First-principles data

orthorhombic Co6Sn5Al in #65, +2.4% biaxial strain in the (010) plane | r²SCAN | magnetic moment: 0.4 μB/atom
Fe3Al2Si4 in Cmcm | PBEsol | D(E) averaged from about 0.4 eV below to about 0.4 eV above EF: 0.306 states/eV per atom
WMnAs in P4/nmm | PET-OMat-S (machine-learned potential) (remark: not the ground state) | isotropic shear modulus μ (Hill approximation): 20.37 GPa | E_VRH: 57.63 GPa | elastic stiffness c11: 114.2 GPa | elastic stiffness c12: 105.8 GPa | elastic stiffness c13: 89.38 GPa | elastic stiffness c33: 256.7 GPa
orthorhombic Ni4AgGa in #65 | GAM | E_form: -0.1 eV per atom
monoclinic Sc2CuAgO4 in #12, at 4.5 GPa | r²SCAN | volume: 13 Å^3/atom
orthorhombic Cu4Zn3 in #71 | PET-OMAD-S (machine-learned potential) | K0: 128 GPa
orthorhombic Cu2InSn in #59, started as P21/m | PET-OMat-S (machine-learned potential) | energy relative to the Pmmn phase: 0.00 meV/atom
tetragonal Li2YbGdF8 in #82 | PBEsol (remark: 4f moments left out) | max. atomic spin moment ms: 6.798 μ_B
monoclinic AuAl in #11, +0.5% uniaxial strain along [001] | PBEsol | volume: 17 Å^3/atom
Mg3MnO4 in Cmmm | PBEsol | E_form: -2.4 eV per atom
Fe3Cd2B2 in Cmmm | r²SCAN | calculated Eg: 0.0 eV
monoclinic Pd5PtC2 in #5 | HSE03 | calculated Eg: 0.0 eV
tetragonal CrPd6In in #123, +0.5% uniaxial strain along [100] | PBEsol | magnetic moment: 0.0 μB/atom
CoPd3Sn4 in P-3m1, on the lattice of CoCu3Sn4 | PBEsol | K0: 175 GPa
alpha-PbO2-type SnO2 in Pbcn | PBEsol | volume: 12 Å^3/atom; vs experimental value: SnO2 (P42/mnm): volume = 11.91 Å³/atom (diffraction)
cubic PuAl3, +4.5% biaxial strain in the (001) plane | PBEsol (remark: doubtful: the result may have an error that comes from the set-up or the analysis) | max. atomic spin moment ms: 4.897 μ_B
orthorhombic NiPdSn8 in #21 | PET-OMat-S (machine-learned potential) | isotropic shear modulus μ (Hill approximation): 19.24 GPa | E_VRH: 50.98 GPa | isotropic Poisson ratio (VRH): 0.325 | longitudinal sound velocity vl (polycrystalline): 3.118 km s⁻¹ | speed of sound (shear waves, polycrystal): 1.588 km s⁻¹ | Debye characteristic temperature from elastic data: 183.0 K
trigonal CrVHfN3 in #156 | PBEsol | elastic stiffness c13: 176.4 GPa | elastic stiffness c33: 420.5 GPa | elastic stiffness c44: 172.7 GPa | max. atomic spin moment ms: 2.043 μ_B | isotropic Poisson ratio (VRH): 0.256 | longitudinal sound velocity vl (polycrystalline): 7.165 km s⁻¹
TaRu2CrN4 in R3m | PET-OMat-S (machine-learned potential) | E_form: -0.1 eV per atom
monoclinic IrCo2PdGa4 in #12, C2/m order | HSE06 | D(E) averaged from about 0.4 eV below to about 0.4 eV above EF: 0.259 states/eV per atom | spin polarization around the Fermi energy: -3.68 % | max. atomic spin moment ms: 1.677 μ_B
monoclinic ScKS2O8 in #12, on the lattice of ScAgS2O8 | r²SCAN | nearest-neighbor distance averaged over all atoms: 1.604 Å | ⟨dNN⟩ (K site, 2-fold coordination): 2.574 Å
cubic Co11Si5 in #221 | LDA | calculated Eg: 0.0 eV
triclinic C12H12N2Te2 in #2, at 1.5 GPa | rVV10 | conduction-band effective mass: 0.82 m0
trigonal ordered Mg0.2Hg0.8S in #156 | HSE06 | calculated minimum direct band gap: 0.720 eV
rhombohedral Sc2InB2N5 in #160, at 1.5 GPa | vdW-DF-C09 | D(E) averaged from about 0.2 eV below to about 0.2 eV above EF: 0.402 states/eV per atom
orthorhombic MnPt2Al in #65 | r²SCAN (remark: not the ground state) | D(E) averaged from about 0.2 eV below to about 0.2 eV above EF: 0.265 states/eV per atom | mean Fermi velocity ⟨vF⟩: 7.380 10⁵ m/s | spin polarization around the Fermi energy: 14.09 % | isotropic shear modulus μ (Hill approximation): 84.47 GPa | E_VRH: 221.2 GPa | max. atomic spin moment ms: 4.118 μ_B
hexagonal ZrPdGe in #186 | AM05 | E_form: -0.9 eV per atom
orthorhombic TiTaNi5Pt in #25 | PBEsol | Debye characteristic temperature from elastic data: 368.3 K
orthorhombic CsPbBr3 in #62 | PBEsol+D3(BJ) (remark: doubtful: it includes the strain energy of another functional's geometry) | E_form: -1.6 eV per atom
tetragonal ordered Sn3PbTe0.5Se3.5 in #139 | PET-OMAD-S (machine-learned potential) | volume: 28 Å^3/atom
NiO in R-3m, +0.75% uniaxial strain along [1-100] | r²SCAN | magnetic moment: 0.0 μB/atom
Zn4SSe2Te in Pmm2, at 1 GPa | LDA | volume: 22 Å^3/atom